Q: What does PET-OMAD-S+D3(BJ) (machine-learned potential) give for trigonal MgZn₂O₃ [No. 156] ([1-100] axis strained uniaxially by -1%)?
A: The volume is 11.6 Å³/atom.

Task: estimate the SevenNet-l3i5+D3(BJ) (machine-learned potential) result for In3GaTe2Se2 [P3m1] (-0.8% uniaxial strain along [11-20]).
Answer: volume 31.3 Å³/atom

Q: What does GGA-PBEsol give for hexagonal Zr₄Al₃ [No. 191] ((0001) biaxial strain, ε = -2.4%)?
A: The volume is 18.7 Å³/atom.

Task: estimate the SevenNet-0 (machine-learned potential) result for Mg5ZnS6 [C2/m] (+2% uniaxial strain along [100]).
Answer: volume 17.8 Å³/atom

Task: estimate the PBE+D3(BJ) result for rhombohedral CdHgSeTe [No. 160].
Answer: volume 32.3 Å³/atom

Task: estimate the LDA result for orthorhombic NaSrTa₂O₆ [No. 65] ((001) biaxial strain, ε = +2%).
Answer: volume 12.7 Å³/atom

Task: estimate the rev-vdW-DF2 result for 2H-MoTe2 [P63/mmc] (at 1 GPa).
Answer: volume 25.0 Å³/atom
Experimentally, MoTe2 (P63/mmc) at ambient pressure has a volume of 24.96 Å³/atom (diffraction).

Task: estimate the PBE+D3(BJ) result for hexagonal MoSSe [No. 186].
Answer: volume 18.4 Å³/atom